Calculated properties

revPBE+D3 run on CaTiSiO5 in C2/c finished: aggregate shear modulus = 67.4 GPa, effective isotropic Young modulus Y = 172 GPa, isotropic Poisson ratio ν = 0.275, single-crystal elastic constant C11 = 202 GPa, single-crystal elastic constant C12 = 74.7 GPa, single-crystal elastic constant C13 = 60.5 GPa
r2SCAN+U run on double perovskite barium nickel tungstate finished: computed electronic band gap = 3.65 eV [measured: band gap = 3.2 eV (powder, UV-visible diffuse reflectance)]
PBE+D3 run on tetraberyllium boride (Be4B) in P4/nmm, tetragonal finished: lattice constant a = 3.294 Å, unit-cell parameter c = 6.888 Å [measured: a = 3.365, c = 7.05 Å (tetragonal)]
MS2 run on spinel silver molybdate finished: lattice constant a = 9.285 Å [measured: a = 9.28 Å (H1_1 (spinel type), diffraction)]
revPBE+D3 run on penroseite (nickel diselenide) (remark: D3 may have made this false) finished: spin moment per Ni atom = 0.00 μ_B
HSE06 hybrid DFT run on PbFCl-type bismuth oxybromide finished: computed electronic band gap = 3.27 eV [measured: optical gap = 2.64 eV (powder, indirect, diffuse reflectance Tauc plot)]
revPBE run on Nd10OSe14 in I41/acd, tetragonal finished: atomic volume = 26.5 Å³ per atom [measured: volume = 25.10 Å³/atom (293 K, diffraction)]
r2SCAN meta-GGA run on Zr2SnC MAX phase in P63/mmc finished: E_form = -0.88 eV/atom
HSE06 hybrid DFT run on wurtz-kesterite Li2ZnSnSe4, r2SCAN-optimized structure finished: computed lowest direct bandgap = 2.58 eV [measured: band gap = 2.0 eV (monoclinic)]
HSE06 hybrid DFT run on uranium trisilicide (USi3) in Pm-3m, cubic (remark: in its own antiferromagnetic order) finished: net magnetic moment μ = 0.00 μB/atom
BLYP run on lanthanum hexaboride (LaB6) in Pm-3m, cubic finished: aggregate shear modulus = 125 GPa, effective isotropic Young modulus Y = 300 GPa, isotropic Poisson ratio ν = 0.197, single-crystal elastic constant C11 = 444 GPa, single-crystal elastic constant C12 = 25.4 GPa, single-crystal elastic constant C13 = 25.4 GPa [measured: Young's modulus = 478.56 GPa (293 K), Poisson's ratio = 0.2, C11 = 453 GPa, C12 = 18 GPa (single crystal, 200 K, ultrasonic)]
DFT (PBEsol) run on TiOCl in Pmmn finished: net magnetic moment μ = 0.00 μB/atom
HSEsol run on CdI2-type manganese(II) iodide finished: spin moment per Mn atom = 4.59 μ_B [measured: ordered moment = 4.6 μB (hexagonal, for Mn, neutron diffraction)]
r2SCAN+D4 run on scheelite-type NaIO4 in I41/a finished: lattice constant a = 5.283 Å, unit-cell parameter c = 11.745 Å [measured: a = 5.32, c = 11.93 Å (scheelite type)]
optB86b-vdW run on α-aluminum oxyhydroxide finished: aggregate shear modulus = 117 GPa, effective isotropic Young modulus Y = 281 GPa, isotropic Poisson ratio ν = 0.197, single-crystal elastic constant C11 = 333 GPa, single-crystal elastic constant C12 = 89.7 GPa, single-crystal elastic constant C13 = 77.9 GPa [measured: shear modulus = 117.2 GPa (by Brillouin spectroscopy, on a single crystal)]
HSEsol run on zircon-type europium orthovanadate finished: E_form = -2.93 eV/atom
rev-vdW-DF2 run on rock-salt MgS in Fm-3m finished: computed electronic band gap = 2.75 eV
optB86b-vdW run on mercury chromium selenide (HgCr2Se4) in Fd-3m, cubic finished: spin moment per Cr atom = 2.85 μ_B [measured: ordered moment = 3 μB (for Cr, 2 K, saturation magnetization per Cr ion)]
B3LYP run on γ-Ni31Si12 finished: aggregate shear modulus = 46.8 GPa, effective isotropic Young modulus Y = 129 GPa, isotropic Poisson ratio ν = 0.382, single-crystal elastic constant C11 = 252 GPa, single-crystal elastic constant C12 = 159 GPa, single-crystal elastic constant C13 = 150 GPa [measured: Ni31Si12 (P321): Young's modulus = 177 GPa (average for polycrystalline thin film)]
HSE06+D3 run on brannerite-type magnesium metavanadate finished: E_form = -2.48 eV/atom [measured: formation enthalpy = -526.19 kcal/mol, or -2.5353 eV/atom (298 K)]
DFT-LDA run on antimonselite (antimony selenide) finished: high-frequency relative permittivity = 23.7 [measured: electronic permittivity = 13.7 (along a, 300 K, infrared reflectance)]
RPBE run on α-samarium in R-3m, rhombohedral (remark: 4f moments left out) finished: net magnetic moment μ = 0.00 μB/atom
DFT (PBEsol) run on β-magnesium molybdate finished: lattice constant a = 10.297 Å, cell length b = 9.291 Å, unit-cell parameter c = 7.047 Å
r2SCANh run on MnGeP2 in I-42d finished: atomic volume = 20.9 Å³ per atom
rVV10 run on W10O29 in P2/m finished: E_form = -2.32 eV/atom [measured: formation enthalpy = -16200 kJ/mol for W20O58 (monoclinic)]
DFT-LDA run on monoclinic TlGaSe2 in C2/c finished: lattice constant a = 10.596 Å, cell length b = 10.595 Å, unit-cell parameter c = 15.142 Å, interaxial angle β = 98.88 ° [measured: a = 10.772, b = 10.771, c = 15.636 Å (monoclinic layered, literature crystal structure, on the paper's own axes)]
rev-vdW-DF2 run on GdPdBi in F-43m finished: E_form = -0.94 eV/atom
BLYP run on K3Ta2AsSe11 in Cc, monoclinic (remark: it relaxed far from the starting structure) finished: lattice constant a = 15.817 Å, cell length b = 14.028 Å, unit-cell parameter c = 10.466 Å, interaxial angle β = 98.94 °
rVV10 run on Cs3Nb2AsSe11 in Cc, monoclinic finished: atomic volume = 31.8 Å³ per atom [measured: volume = 31.08 Å³/atom (diffraction)]
B3LYP run on Ca3Cr2Si3O12 garnet finished: single-crystal elastic constant C33 = 298 GPa, single-crystal elastic constant C44 = 85.5 GPa, single-crystal elastic constant C66 = 85.5 GPa [measured: C44 = 84 GPa (uvarovite, garnet, single crystal, 298 K)]
RPBE run on cementite (iron carbide) in Pnma, orthorhombic finished: atomic volume = 9.7 Å³ per atom [measured: volume = 9.69 Å³/atom (280 K, diffraction)]
DFT (PBE) run on Eu9MgB20O41S2 in P63/m, hexagonal finished: E_form = -2.63 eV/atom